Calculated properties

Crystal	Symmetry	Case	Functional	Result	experiment
monoclinic C₇H₆N₂	P2₁	at a pressure of 1.5 GPa	HSE06+D3	volume 8.7 Å³ per atom	C7H6N2 (P21) at ambient pressure: volume = 9.55 Å³/atom (110 K, diffraction)
K2RuH6	P-3m1	-	r2SCAN	density 2.856 g/cm³; mean distance to the nearest neighbour 1.870 Å; lattice constant a 5.956 Å; lattice constant c 3.508 Å; mean distance from the H site to its first shell of neighbours 1.669 Å	-